At the PBE level, BeB5P3 [No. 156] shows a bulk modulus K of 163 GPa.

According to r2SCAN+rVV10, BaVS3 [Cmc21] has a cell volume per atom of 22 Å3/atom. Experiment gives BaVS3 (Cmc21) a volume of 21.73 Å³/atom (diffraction).

At the r²SCAN level, Gd3BSb [No. 221] shows a cell volume per atom of 26 Å3/atom.

At the r2SCAN with spin-orbit coupling, self-consistent level, LuMnSi [No. 62] shows a self-consistent r2SCAN magnetocrystalline anisotropy constant K of 0.86 MJ/m³ and a self-consistent r2SCAN magnetic anisotropy energy per magnetic atom of 0.286 meV.

At the r²SCAN level, LiYbSn [No. 194] shows a shear elastic modulus of 31.7 GPa and a modulus of elasticity in tension of 76 GPa.

At the HSE06 level, Ta2O4TeI [No. 6] shows a calculated Eg^dir of 0.82 eV.

At the r2SCAN+U level, Rb2AgFeF6 [No. 225] shows a calculated energy band gap of 2.1 eV.

According to rev-vdW-DF2, CaBi2Te2S2 [No. 166] has a total magnetic moment per atom of 0.0 μB per atom.